First-principles data

[GGA-PBEsol] ordered In₀.₅Al₀.₅N (R3̄m), under biaxial strain of +0.5% in the (0001) plane: static k value = 29.9
[GGA-PBEsol] HfPtS₂Te₂, freestanding sheet, +1% in-plane uniaxial strain perpendicular to the shortest lattice vector: DOS within ~0.2 eV of E_F = 0.284 states/eV per atom, strain-induced change in total energy = 0.295 meV per atom, in-plane uniaxial stress (+ tensile, − compressive) = 0.399 N/m
[MEAM (force field)] B1 aluminum nitride, (110) plane strained biaxially by -4.5%, remaining dimensions unchanged: minimum optical phonon frequency ω_min at the Γ point (imaginary modes negative) = 508.1 1/cm
[GLLB-SC] GaAlO₃ (R3c), under biaxial strain of +1.6% in the (0001) plane: calculated band gap = 5.71 eV [experiment: GaAlO3 (alloy, R-3c): band gap = 6.45 eV (film, XPS energy-loss onset)]
[PET-OMAD-S (machine-learned potential)] Hf₂ZrTiO₈ (P4̄2m), under biaxial strain of -1% in the (001) plane: average volume per atom = 10.5 Å³ per atom
[PBEsol+U] CsCuF₂ (R3̄m): calculated band gap = 1.80 eV
[EAM (force field)] FePt₃Ni₂ (P2/m), under biaxial strain of -0.8% in the (001) plane: strain-induced change in total energy = 1.460 meV per atom, mean biaxial stress (tension positive) = -2.304 GPa
[GGA-PBEsol] Pt2Pd2GeSi3 (Pm): average volume per atom = 15.0 Å³ per atom
[GFN1-xTB (tight binding)] ordered Hf₀.₂₅Ti₀.₇₅O₂ (Cmmm), under biaxial strain of -1.5% in the (010) plane (remark: doubtful): CBM effective mass = 1.35 m_e
[RPBE] 3C-silicon carbide, under uniaxial strain of -1.2% in the [001] direction: minimum optical phonon frequency ω_min at the Γ point (imaginary modes negative) = 771.3 1/cm
[GGA-PBE] InBP₂ (R3m), under biaxial strain of -2.4% in the (0001) plane: average volume per atom = 17.8 Å³ per atom
[TASK] In₂Ga₂AlN₅ (C222₁), under uniaxial strain of -0.5% in the [010] direction: CBM effective mass = 0.16 m_e
[GGA-PBEsol] VHfCN (P4/mmm), on the lattice of TiHfCN: calculated band gap = 0.00 eV
[GGA-PBE] AgCd₂CCl (Imma), Ima2 atomic arrangement: average volume per atom = 19.0 Å³ per atom
[GGA-PBEsol] cubic perovskite barium titanate: minimum optical phonon frequency ω_min at the Γ point (imaginary modes negative) = -197.6 1/cm, ε_∞ (isotropic average) = 6.796 [experiment: BaTiO3 (P4mm): electronic permittivity = 5.8 (from n squared)]
[EAM (force field)] Cu₅Pt₃Ni₂ (P2/m) (remark: doubtful: it relaxed to a cell whose proportions differ from the given one's by over 8%): B_0 = 172 GPa
[GGA-PBE] ScFe₂Si₃ (I4/mmm): net magnetic moment μ = 0.00 Bohr magnetons per atom
[GGA-PBEsol] TaNb₂VN₄ (R3m), pressurized to 3 GPa: calculated band gap = 0.00 eV
[GGA-PBEsol] CoCuSn (P6₃/mmc): formation energy = 0.11 eV atom⁻¹
[GGA-PBE] ordered Hf₀.₅Zr₀.₅O₂ (P4̄m2), under uniaxial strain of -0.5% in the [001] direction: a = 3.610 Å, cell parameter along the c axis = 5.220 Å, mass density = 8.146 g cm⁻³, average distance from each atom to its closest neighbor = 2.079 Å, shortest Zr nearest-neighbour distance = 2.079 Å, largest Zr–ligand distance in the first coordination shell = 2.079 Å
[GFN1-xTB (tight binding)] α-Ti (P63/mmc), +1.6% biaxial strain in the (0001) plane: minimum optical phonon frequency ω_min at the Γ point (imaginary modes negative) = 154.6 1/cm
[WC] LiNbO3-type zinc metagermanate: calculated lowest direct bandgap = 1.646 eV
[DFT-LDA] Ti₂AgIn (P4mm), under uniaxial strain of -1% in the [100] direction: cell parameter along the c axis = 6.270 Å, mass density = 7.730 g cm⁻³, average distance from each atom to its closest neighbor = 2.782 Å, shortest Ti nearest-neighbour distance = 2.729 Å, average transverse strain = 0.705 %
[GGA-PBE] germanium-III, +2.4% uniaxial deformation along [110], cell otherwise fixed: average distance from each atom to its closest neighbor = 2.537 Å, shortest Ge nearest-neighbour distance = 2.535 Å, largest Ge–ligand distance in the first coordination shell = 2.567 Å
[DFT-LDA] Sn2SSe2Te (P3m1) (remark: doubtful: it includes the strain energy of another functional's geometry): formation energy = -0.10 eV atom⁻¹
[DFT-LDA] ordered In₀.₆Ga₀.₄As (Cm), under biaxial strain of -2% in the (100) plane: calculated band gap = 0.00 eV
[PET-OMat-S (machine-learned potential)] AgCu₂Sn (F4̄3m): minimum optical phonon frequency ω_min at the Γ point (imaginary modes negative) = 91.66 1/cm
[GGA-PBEsol] Co₂Sn (P6₃/mmc), pressurized to 6 GPa: net magnetic moment μ = 0.36 Bohr magnetons per atom [experiment: Co2Sn (P63/mmc) at ambient pressure: saturation moment per atom = 0.2667 μB (polycrystal, 10 K, magnetometry)]
[r²SCAN+D3(BJ)] TaWSe₄ (P3̄m1), under biaxial strain of +1% in the (0001) plane: strain perpendicular to the (0001) plane = -0.375 %
[r²SCAN] HfNbSe₄, freestanding sheet, keeping the HfVSe₄ lattice: calculated band gap = 0.00 eV
[SevenNet-0 (machine-learned potential)] ScGa2Al3N6 (C2/m): minimum optical phonon frequency ω_min at the Γ point (imaginary modes negative) = 184.4 1/cm
[GGA-PBEsol] RbAu (rubidium auride) (Pm3̄m), under biaxial strain of -3% in the (001) plane: strain-induced change in total energy = 4.288 meV per atom, mean biaxial stress (tension positive) = -0.689 GPa